Simulation summary

With r2SCAN+U, we obtain for Ba2NbVO6 (I4/mmm) a net spin moment of 0.0 Bohr magnetons per atom.

With r2SCAN, we obtain for berthierite (FeSb2S4) (Pnma) a net spin moment of 0.0 Bohr magnetons per atom.

With r2SCAN, we obtain for Co3GaAl3 (R-3m) a net spin moment of 0.0 Bohr magnetons per atom.

Calculations on Heusler Co2FeGe with r2SCAN yield a net spin moment of 1.5 Bohr magnetons per atom. Experimentally, it has a saturation moment per atom of 1.385 μB (full-Heusler).

With r2SCAN, we obtain for β-MnS (F-43m) a net spin moment of 0.0 Bohr magnetons per atom.

With r2SCAN+U, we obtain for Sr5Mn5O13 (P4/m) a net spin moment of 0.0 Bohr magnetons per atom.

With r2SCAN+U, we obtain for Ag2CrF6 (P-1) a net spin moment of 0.2 Bohr magnetons per atom.

With r2SCAN+U, we obtain for CaCr(PO4)2 (C2/m) a net spin moment of 0.2 Bohr magnetons per atom.

Calculations on Rb2MnS2 (Ibam) with r2SCAN+rVV10 yield a net spin moment of 0.0 Bohr magnetons per atom.

Calculations on Sr2MnAlO5 (Ima2) with r2SCAN+U yield a net spin moment of 0.0 Bohr magnetons per atom.

Calculations on AgRuTeO6 (P-31c) with r2SCAN yield a net spin moment of 0.0 Bohr magnetons per atom.

Calculations on Ag2Cr3SbS8 (R-3m) with r2SCAN yield a net spin moment of 0.0 Bohr magnetons per atom.

Calculations on CuCo2(PO4)2 (P-1) with r2SCAN+U yield a net spin moment of 0.0 Bohr magnetons per atom.

Calculations on CsAgNpS3 (Cmcm) with r2SCAN+rVV10 yield a net spin moment of 0.5 Bohr magnetons per atom.

Calculations on LiSr2CoN2 (P42/mnm) with r2SCAN yield a net spin moment of 0.3 Bohr magnetons per atom.

With r2SCAN+rVV10, we obtain for MnCr2Se6 (C2/m) a net spin moment of 0.8 Bohr magnetons per atom.

Calculations on CaFeV(P2O7)2 (P1) with r2SCAN+U yield a net spin moment of 0.1 Bohr magnetons per atom.

Calculations on Rb2K4Co2O5 (P42/mnm) with r2SCAN+U yield a net spin moment of 0.0 Bohr magnetons per atom.

With r2SCAN+U, we obtain for V2SiO4 (Fd-3m) a net spin moment of 0.0 Bohr magnetons per atom.

With r2SCAN+U, we obtain for monoclinic Sr2MnMoO6 a net spin moment of 0.0 Bohr magnetons per atom.

Calculations on CuFe2(AsO4)2(OH)2 (P-1) with r2SCAN+U yield a net spin moment of 0.0 Bohr magnetons per atom.

Calculations on Y2Fe2O7 (Fd-3m) with r2SCAN+U yield a net spin moment of 0.7 Bohr magnetons per atom.

With r2SCAN, we obtain for dichromium nitride (P-31m) a net spin moment of 0.0 Bohr magnetons per atom.

With r2SCAN, we obtain for K2NiF4-type Sr2FeO4 a net spin moment of 0.5 Bohr magnetons per atom.